Calculated properties

Formula & Symmetry & System & Functional & Remark & Highest-frequency Γ mode without LO–TO splitting [1/cm] & experiment \\
\hline
wurtzite silicon carbide & - & ε_[0001] = -1.5%, uniaxial & non-SCC DFTB (tight binding) & without LO-TO splitting & 861 & unstrained SiC (3-layer polytype, F-43m): highest zone-centre phonon = 795 cm⁻¹ (Raman) \\
Hf3 N6 Nb2 Si1 & P-3m1 & - & MACE-MPA-0 (machine-learned potential) & without LO-TO splitting & 510 & - \\
Hf2ZrTiO8 & C222 & +0.5% biaxial strain in the (001) plane & GGA-PBEsol & without LO-TO splitting & 820 & - \\
niningerite (magnesium sulfide) & - & at 5 GPa & PET-OMAD-S (machine-learned potential) & without LO-TO splitting & 297 & MgS (Fm-3m) at ambient pressure: highest zone-centre phonon = 240 cm⁻¹ (infrared spectroscopy) \\
zinc tin nitride & P3m1 & cell parameters taken from ZnGeN2 & PET-OMat-S (machine-learned potential) & without LO-TO splitting & 704 & - \\
Al1 Ga1 N5 Sc3 & Imm2 & - & GGA-PBE & without LO-TO splitting & 664 & - \\
double perovskite strontium gallium tantalate & Fm-3m & - & GGA-PBEsol & without LO-TO splitting & 860 & - \\
Ba2 H3 N1 O6 & P-62m & ε_[0001] = +1%, uniaxial & GGA-PBEsol & without LO-TO splitting & 3667 & - \\
SnSi2 & I-4m2 & -1.6% biaxial strain in the (110) plane & GFN1-xTB (tight binding) & without LO-TO splitting & 456 & - \\
Au1 Fe9 Sn2 & Cmmm & - & MACE-MPA-0 (machine-learned potential) & without LO-TO splitting & 220 & - \\
ordered Mg0.75Zn0.25S & Pm-3m & cell parameters taken from Mg3ZnSe4 & GGA-PBE & without LO-TO splitting & 217 & - \\
GeSi5 & P3m1 & +2.25% biaxial strain in the (0001) plane & GFN1-xTB (tight binding) & without LO-TO splitting & 418 & - \\
ordered In0.75Ga0.25Se & P3m1 & - & PBE+D3(BJ) & without LO-TO splitting & 257 & - \\
tetragonal hafnium oxide & - & ε_[100] = +1.6%, uniaxial & r²SCAN & without LO-TO splitting & 673 & unstrained HfO2 (P21/c): highest zone-centre phonon = 773 cm⁻¹ (Raman scattering) \\
CoCu3 & Pmmm & - & SevenNet-l3i5 (machine-learned potential) & without LO-TO splitting & 296 & - \\
Ta3Nb3C2S4 & P-3m1 & - & MACE-MPA-0 (machine-learned potential) & without LO-TO splitting & 571 & - \\
K1 La1 O6 Ti2 & Amm2 & +1% isotropic strain within the (001) plane & r²SCAN & without LO-TO splitting & 714 & - \\
Li1 P2 Y1 Zn1 & Pmmm & - & PET-OMAD-S (machine-learned potential) & without LO-TO splitting & 457 & - \\
ordered InSb0.75P0.25 & P-43m & - & LDA & without LO-TO splitting & 283 & - \\
InGa5P6 & Cm & - & GGA-PBE & without LO-TO splitting & 366 & - \\
tetragonal rutile tin dioxide & - & +1% isotropic strain within the (001) plane & rigid-ion Morse (force field) & without LO-TO splitting & 834 & unstrained SnO2 (rutile, P42/mnm): highest zone-centre phonon = 776 cm⁻¹ (single crystal, B2g, Raman) \\
Al2 Mg1 & Fd-3m & +1.5% isotropic strain within the (001) plane & MACE-MPA-0 (machine-learned potential) & without LO-TO splitting & 294 & - \\
Ge2 O6 Zr1 & C222 & - & rigid-ion Morse (force field) & without LO-TO splitting & 1058 & - \\
L12 PdAu3 & - & ε_[001] = +1.5%, uniaxial & PET-OMat-S (machine-learned potential) & without LO-TO splitting & 158 & - \\